Simulation summary

Bi3SbTe6 (space group Pm, no. 6), sheet, 1 layer | LDA | calculated VBM–CBM gap 0.86 eV
tetragonal SZO (space group I4/mcm, no. 140) | r2SCAN+D3(BJ)-ATM | calculated VBM–CBM gap 4.26 eV
lonsdaleite (carbon), (0001) slab, 6.2 Å film, hydrogen-capped | HSE06@PBE | calculated VBM–CBM gap 3.36 eV; vs measured: bulk C (diamond, Fd-3m): band gap = 5.4 eV (298 K)
bismuth arsenide (BiAs) (space group R3m, no. 160), (11-20) slab, 8.4 Å film | GGA-PBEsol (remark: doubtful: the gap is so narrow that the bands may be crossed or inverted) | calculated VBM–CBM gap 0.06 eV
CoNiSi2 (space group Pmc2_1, no. 26) | r²SCAN | calculated VBM–CBM gap 0.00 eV
CoFe (space group Cmmm, no. 65), (100) slab, 8.3 Å film | GGA-PBEsol | calculated VBM–CBM gap 0.00 eV; vs measured: bulk CoFe (phase not stated): band gap = 0 eV (metallic, no gap)
ordered Ga0.5Al0.5N (space group Pmc2_1, no. 26), (010) slab, 10.9 Å film | PBE0@PBE | calculated VBM–CBM gap 4.29 eV
scheelite zirconium germanate, (001) slab, 13.2 Å film | optB88-vdW | calculated VBM–CBM gap 3.81 eV
silicon phosphide (SiP) (space group C2/m, no. 12), sheet, 3 layers | LDA | calculated VBM–CBM gap 1.03 eV; vs measured: bulk SiP (Cmc21): band gap = 1.71 eV
yttrium niobate (YNbO4) (space group P2_1, no. 4), (001) slab, 10.6 Å film | GGA-PBEsol (remark: doubtful) | calculated VBM–CBM gap 2.41 eV; vs measured: YNbO4 (C2/c): optical gap = 4.4 eV (at an unstated temperature, from Tauc plots of transmittance, on a single crystal)
N3NbTa2 (space group Amm2, no. 38), (010) slab, 8.8 Å film | GGA-PBEsol | calculated VBM–CBM gap 0.00 eV
AlGa2In3P6 (space group C2, no. 5), (100) slab, 12.0 Å film | HSE06@PBE | calculated VBM–CBM gap 1.89 eV
Cd3In3MgZn (space group P1, no. 1) | r²SCAN | calculated VBM–CBM gap 0.00 eV
Al7Co (space group C2/m, no. 12) | GGA-PBEsol | calculated VBM–CBM gap 0.00 eV
IrLi (space group P-6m2, no. 187), (11-20) slab, 7.9 Å film | RPBE | calculated VBM–CBM gap 0.00 eV
IMgPZn (space group P3m1, no. 156), (11-20) slab, 4.3 Å film | GGA-PBE | calculated VBM–CBM gap 2.28 eV